Computed values

At the r2SCAN+SOC level, substitutional La on the Ca site in Ca₂RuIr₃Si₄ (P-4m2) (1 in 8) shows a substitution energy of -0.7 eV.
According to r2SCAN+rVV10+SOC, substitutional Pt on the Ni site in Zr₄NiP (P4/mcc) (25% Pt) has a mean density of states in a window of roughly ±0.4 eV centred on EF of 0.825 states/eV per atom.
According to LAK, a nanosheet of ZrSnS₄ (Pmc2₁) (1 layer) (remark: doubtful: it includes the strain energy of another functional's geometry) has an E_form of -1.1 eV/atom.
At the LDA (VWN) level, a nanosheet of SrGe₂As₂ (R-3m) (2 layers) (remark: doubtful: the gap is so narrow that the bands may be crossed or inverted) shows a calculated minimum direct energy gap of 0.091 eV.
According to HSE06, the La₈Al₂Ge(010) surface (C2/m) (7.8 Å film) has a calculated bandgap energy of 0.0 eV.
According to r2SCAN, substitutional Cu on the Ni site in epsilon-Ni₃N (1 in 18) has a mean density of states in a window of roughly ±0.4 eV centred on EF of 0.578 states/eV per atom.
At the r2SCAN+rVV10 level, the Y₂NiAs₂(11-20) surface (P6₃/mmc) (8.1 Å film) shows an EA of 3.6 eV.
According to PBEsol, SrTiIr (P4/nmm) has a calculated bandgap energy of 0.0 eV.
According to r2SCAN, LiCu8 (C2/m) has a cell length a of 8.363 angstrom, a b-axis lattice constant of 7.583 angstrom, a c of 3.601 angstrom, a density of 8.281 g/cc, a mean nearest-neighbour distance of 2.517 angstrom and a mean Li–neighbor distance (12 nearest neighbors) of 2.538 angstrom.
At the OFR2 level, a neutral Nb antisite on the Ti site (site 2 of 2) in Ti₂HfNb₂C₅ (R3m) (40-atom cell) shows a mean density of states in a window of roughly ±0.4 eV centred on EF of 0.284 states/eV per atom.
At the PBEsol level, CuO (P4₂/mmc) shows an elastic tensor component C33 of 371.7 GPa, an elastic tensor component C44 of 10.55 GPa, a Poisson's ratio νH in the Hill approximation of 0.430, a polycrystalline P-wave velocity of 5.636 km/s, a S-wave velocity of the polycrystalline material of 1.976 km/s and a Debye temperature from elastic constants of 303.8 K. Experiment gives CuO (C2/c) a Poisson's ratio of 0.31 (polycrystal, measured elastic data extrapolated to full density) and a Debye temperature of 390 K (calorimetric, low-temperature heat capacity).
According to r2SCAN, neutral interstitial Ca in SrCa₂Zn₂Si₂ (R-3m) (28-atom cell, from the pure elements) has a ΔEf of 1.9 eV.
At the LDA level, a neutral Cd vacancy (next to 3 S and 1 Te) in Pb2Cd2S3Te (Pm) (32-atom cell) shows a calculated largest eigenvalue gap in the neighborhood of the Fermi level of 0.944 eV and a calculated occupied-unoccupied gap of 0.000 eV.
At the BEEF-vdW level, the WNiSi(001) surface (Pnma) (13.9 Å film) shows a mean density of states in a window of roughly ±0.2 eV centred on EF of 0.589 states/eV per atom.
At the vdW-DF-cx level, a neutral W-on-Se antisite (site 1 of 4) in NbW2ReSe8 (Imm2) (24-atom cell, from the pure elements) (remark: doubtful: it includes the strain energy of another functional's geometry) shows a ΔEf of 5.7 eV.
At the r2SCAN level, a neutral Si vacancy (next to 1 Nb, 4 Si, 5 Ti and 2 Zr) in ZrNbTi6Si8 (P2/m) (32-atom cell) shows a mean density of states in a window of roughly ±0.4 eV centred on EF of 0.607 states/eV per atom.
At the r2SCAN level, the (110) surface of MgZrPdAg (F-43m) (9.3 Å film) shows a mean density of states in a window of roughly ±0.2 eV centred on EF of 0.617 states/eV per atom.
At the PBEsol level, a neutral B interstitial in PdAuIn₄ (P4/mmm) (24-atom cell) shows a mean density of states in a window of roughly ±0.4 eV centred on EF of 0.323 states/eV per atom.
At the HSE03 level, a neutral vacant Se site (site 5 of 8) in WMo₂VSe₈ (P3m1) (36-atom cell) shows a total spin magnetic moment of the cell of 3.069 μB and a largest local magnetic moment (spin contribution) of 1.249 μB.
According to SCAN, substitutional Cd on the Al site (next to 6 Al and 6 Rh) in Rh₂Al₅ (P6₃/mmc) (1 in 20) (remark: doubtful: it includes the strain energy of another functional's geometry) has a substitution energy of 2.0 eV.
According to PBEsol, a neutral Cu vacancy in TiCu2Ge (P4/mmm) (32-atom cell, from the pure elements) has a ΔEf of 1.1 eV.
According to HSE06, the MgPb₂S₂Se(10-10) surface (P-3m1) (14.0 Å film) has an E_surf of 0.4 J m⁻².
According to r2SCAN, the SrCd₂(110) surface (Imma) (8.5 Å film) has an E_surf of 0.7 J m⁻².
At the PBEsol+DMFT level, substitutional Cu on the Ti site in CsCl-type TiRu (1 in 16) shows a largest long-lived d-shell local moment in the paramagnetic state of 0.070 μB and a maximum short-time (τ = 0) d-shell moment of 1.558 μB.
According to LDA, the PbBiO₂F(001) surface (P2₁/m) (14.4 Å film) (remark: doubtful: it includes the strain energy of another functional's geometry) has an E_surf of 0.6 J m⁻².
According to MACE-MPA-0 (machine-learned potential), the CrIr₅(010) surface (Cmmm) (5.7 Å film) has an E_surf of 2.7 J m⁻².
According to r2SCAN, K substituting for La (next to 4 Cu, 10 Ge and 1 Pt) in La2PtCuGe4 (C2) (1 in 8) has a mean density of states in a window of roughly ±0.4 eV centred on EF of 0.337 states/eV per atom.
At the mBJ level, a neutral vacant Cd site (site 1 of 2) in CdAt₂ (R-3m) (24-atom cell) shows a calculated largest eigenvalue gap in the neighborhood of the Fermi level of 2.064 eV and a calculated occupied-unoccupied gap of 0.000 eV.
According to r2SCAN, Cl substituting for O (site 3 of 4) in SnGe3O8 (P2/m) (1 in 32) has a cell length a of 4.552 angstrom, a b-axis lattice constant of 2.992 angstrom, a c of 9.147 angstrom, a mean distance between the dopant and its 3 nearest neighbours of 2.267 angstrom and a per-atom volume change ΔV/V0 of 4.052 %.
According to PBEsol, a neutral vacant La site in La₃Pt₂In₃ (P-62m) (24-atom cell) has a mean density of states in a window of roughly ±0.4 eV centred on EF of 0.712 states/eV per atom.
According to DD-PBE0, Rb₃AsS₄ (I-43m) has a calculated bandgap energy of 4.5 eV.
According to r2SCAN, Ba2FeBiO6 (Fm-3m) (remark: not the ground state) has a calculated bandgap energy of 0.0 eV.